crystal	symmetry	case	observed	method	remark	result
87R-SiC	R3m	+0.8% biaxial strain in the (0001) plane	-	PBEsol	-	energy difference ΔE with respect to the unstrained lattice 2.419 meV/atom; average in-plane stress (tensile positive) 4.617 GPa
Zr3Hf5N8	P2/m, #10	-	-	r2SCAN	-	density of electronic states g(E) within roughly 0.4 eV on either side of the Fermi level 0.281 states/eV per atom
C16H8F6O6S2	P-1, #2	at 1 GPa	C16H8F6O6S2 (P-1) at ambient pressure: volume = 11.34 Å³/atom (100 K, diffraction)	HSE06+D3	-	volume per atom 10.6 Å3/atom
Hg2BeTe3	Cmc21, #36	-	-	PBEsol	-	electron effective mass 0.05 mₑ
Ir3Co	Pm-3m, #221	+2.4% biaxial strain in the (001) plane, other dimensions held	-	PBEsol+SOC	-	density of electronic states g(E) within roughly 0.2 eV on either side of the Fermi level 1.492 states/eV per atom; average vF 3.451 10⁵ m/s
Ti2FeIr2PdZnGa	I212121	+2.4% uniaxial strain along [100], other dimensions held	-	r2SCAN	-	magnetic moment per atom 0.07 Bohr magnetons per atom
Ta3Cu5	P4/mmm	+0.8% biaxial strain in the (001) plane	-	r2SCAN	doubtful	energy difference ΔE with respect to the unstrained lattice 1.291 meV/atom
Cd2SrAs2	P-3m1, #164	-0.8% uniaxial strain along [0001]	-	PBEsol	-	energy difference ΔE with respect to the unstrained lattice 0.447 meV/atom; applied uniaxial stress (σ > 0 for tension) -0.587 GPa
Co2N	Pnnm, #58	-	-	MS0	doubtful: it relaxed to a cell whose proportions differ from the given one's by over 8%	density of electronic states g(E) within roughly 0.4 eV on either side of the Fermi level 0.718 states/eV per atom
WGe2	P6222, #180	-	WGe2 (MoSi2 type, I4/mmm): density = 12.1 g/cm³ (X-ray density, Ge-rich limit of homogeneity range, X-ray powder diffraction)	r2SCAN	-	lattice parameter a 4.809 Å; cell parameter along the c axis 6.774 Å; ρ 12.08 g/cm³; average distance from each atom to its closest neighbor 2.649 Å; min. NN distance for W 2.652 Å
NiCoCaSi2	P42/mmc, #131	-	-	PBEsol	-	compression modulus 119 GPa
LaBaP2O8	P-3m1, #164	-	-	PBEsol	-	volume per atom 16.9 Å3/atom
Na2BrI	P4/mmm, #123	-	-	PBEsol	-	isotropic aggregate VS 1.723 km s⁻¹; θD^el 184.8 K
C20H14N4	P-1, #2	at 3 GPa	-	HSE06+D3	-	longest C–neighbour distance in the first coordination sphere 1.431 Å; change in cell volume -15.34 %
Ni5Co3B8	Cm, #8	-	-	OFR2	-	calculated Eg 0.00 eV
SnWHfS6	R-3, #148	-	-	rev-vdW-DF2	-	volume per atom 21.7 Å3/atom
OsLa5Se4	I4/m, #87	-	-	PBEsol	-	volume per atom 27.4 Å3/atom
Xe	Fm-3m	-	Xe (solid, Fm-3m): bulk modulus = 3.6 GPa (low-temperature solid)	LDA	-	compression modulus 7 GPa
ScRbTe2	P63/mmc, #194	-	-	PBEsol	-	stiffness matrix element C13 20.34 GPa; stiffness matrix element C33 59.56 GPa; stiffness matrix element C44 20.87 GPa; VRH Poisson's ratio 0.257; polycrystalline longitudinal elastic wave velocity vl 3.441 km s⁻¹; isotropic aggregate VS 1.967 km s⁻¹
Ni3Pt4CoSi4	Pm, #6	-	-	TASK	-	density of electronic states g(E) within roughly 0.4 eV on either side of the Fermi level 0.263 states/eV per atom
Ti2ZrSr3O9	Cmmm, #65	at 6 GPa	-	r2SCAN	-	volume per atom 12.4 Å3/atom
Ni3Pt4Cr	I4/mmm, #139	-3.6% uniaxial strain along [001], other dimensions held	-	TM	-	density of electronic states g(E) within roughly 0.2 eV on either side of the Fermi level 1.125 states/eV per atom; spin polarization near the Fermi level -13.41 %; maximum site-projected spin moment 2.192 μB
B2 CoGa	Pm-3m	at 10 GPa	CoGa (CsCl type, Pm-3m) at ambient pressure: a = 2.88 Å	r2SCAN	-	lattice parameter a 2.802 Å; ρ 9.710 g/cm³; average distance from each atom to its closest neighbor 2.427 Å; shortest bond length from Ga to its first coordination sphere 2.427 Å; longest Ga–neighbour distance in the first coordination sphere 2.427 Å; change in cell volume -4.367 %
RhTeCl	C2/m, #12	+2.4% shear strain between [001] and [010]	-	HSE06+D3	doubtful	electron effective mass 0.46 mₑ